Computed values

With r²SCAN, we obtain for SiC (No. 156) (+2% strain along the [1$\bar{1}$00] axis, no transverse cell relaxation) a direction-averaged hole mass m$_{h}$ (harmonic mean) of 0.535 m0, a median optical excitation energy of 7.866 eV, an energy relative to the unstrained structure of 6.588 meV atom⁻¹ and an axial stress under uniaxial loading (tensile positive) of 10.18 GPa. Experiment gives unstrained SiC (phase not stated) a hole mass of 1 m_e (mean value).
Calculations on MgCuP (No. 129) with MS2 yield an E$_{form}$ of -0.42 eV atom⁻¹.
With r²SCAN, we obtain for Sr$_{2}$Au$_{3}$Ag$_{4}$ (No. 69) (-1.5% [001] uniaxial strain) a cell length a of 5.572 angstrom, a unit-cell parameter b of 9.785 angstrom, a lattice parameter c of 14.26 angstrom, a density ρ of 10.23 g/cc, a mean nearest-neighbour distance of 2.870 angstrom and a shortest Sr–neighbor distance in the first coordination shell of 3.236 angstrom.
With PET-MAD-S 1.6 (machine-learned potential), we obtain for ordered Mg$_{0.125}$Cd$_{0.5}$Zn$_{0.375}$Te (No. 156) a lowest optical phonon frequency at Γ (imaginary shown as negative) of 14.22 cm^-1.
Calculations on C$_{4}$H$_{6}$ (No. 12) with r²SCAN yield a CBM effective mass of 0.67 m0.
With SOGGA, we obtain for Zr$_{2}$Ti$_{2}$Hg (No. 65) an E$_{form}$ of -0.08 eV atom⁻¹.
With B1WC, we obtain for Bi$_{3}$SbSeTe$_{5}$ (No. 160) (biaxially strained by +3% in the (0001) plane) a theoretical band-gap energy of 0.69 eV.
Calculations on PdCrSe4 (P2/m) (spins ferromagnetic) with HSE yield a theoretical band-gap energy of 0.00 eV.
With HSE, we obtain for 2H-BaNiO3 a cell length a of 5.644 angstrom, a lattice parameter c of 4.778 angstrom, a density ρ of 6.148 g/cc, a mean nearest-neighbour distance of 2.053 angstrom, a shortest Ba–neighbor distance in the first coordination shell of 2.829 angstrom and a maximum distance from Ba to its first-shell neighbors of 3.012 angstrom. Measurements on it find a = 5.629, c = 4.811 Å (2H-BaNiO3 type).
With GW (G₀W₀@r²SCAN), we obtain for Ca3Sn2O7 (I4/mmm) (on the lattice of Ca3V2O7) a theoretical band-gap energy of 6.70 eV.
With vdW-DF-C09, we obtain for NaGaTe2 (P-4m2, tetragonal) a cell volume per atom of 34.1 Å^3/atom.
Calculations on B20 CrSi (biaxially strained by +3% in the (111) plane, cell otherwise fixed) with r²SCAN yield a mean in-plane stress σ$_{∥}$ (positive = tensile) of 13.62 GPa.
Calculations on PuRh$_{3}$ (No. 221) (biaxially strained by +3% in the (110) plane) with rVV10 yield a cell volume per atom of 17.0 Å^3/atom. Measurements on unstrained PuRh3 (Pm-3m) find a volume of 16.11 Å³/atom (diffraction).
With DFT-LDA, we obtain for SbPSe (No. 129) a cell volume per atom of 21.1 Å^3/atom.
Calculations on PbCdSTe (No. 160) (at p = 0.5 GPa) with r²SCAN yield a cell length a of 4.249 angstrom, a lattice parameter c of 41.44 angstrom, a density ρ of 7.372 g/cc and a mean nearest-neighbour distance of 2.948 angstrom.
With DFT-LDA, we obtain for RuB (No. 187) a cell volume per atom of 9.7 Å^3/atom.
With DFT-LDA, we obtain for CeRu2Sb2 (I4/mmm, tetragonal) a cell volume per atom of 20.5 Å^3/atom.
Calculations on MoPd$_{8}$ (No. 139) (biaxially strained by -0.75% in the (001) plane) with r²SCAN yield a (001) out-of-plane strain of 0.998 %.
With SevenNet-l3i5 (machine-learned potential), we obtain for YVO$_{3}$ (No. 221) (remark: without LO-TO splitting) a maximum zone-center phonon frequency (no LO-TO splitting) of 638 cm^-1.
Calculations on MgMnIr$_{2}$ (No. 166) with HSE12s yield a DOS near E$_{F}$ (about ±0.4 eV) of 0.296 states/eV per atom and a maximum atom-resolved spin moment of 4.286 Bohr magnetons.
Calculations on ordered Cd$_{0.25}$Hg$_{0.5}$Zn$_{0.25}$Te (No. 82) (biaxially strained by +1.6% in the (001) plane) with SOGGA yield a cell volume per atom of 32.6 Å^3/atom.
With HSE12s, we obtain for FeB-type TiSi (No. 62) a DOS near E$_{F}$ (about ±0.2 eV) of 0.214 states/eV per atom.
Calculations on MgCuSTe (No. 123) (at p = 3 GPa) with MS-B86bl yield a refractive index at 589 nm of 1.618, an extinction coefficient at 589 nm of 0.844, a refractive index at 193 nm of 2.155 and an extinction coefficient at 193 nm of 1.816.
Calculations on Zr$_{2}$NbMn$_{2}$ (No. 71) with PET-OMat-S (machine-learned potential) yield an E$_{form}$ of -0.07 eV atom⁻¹.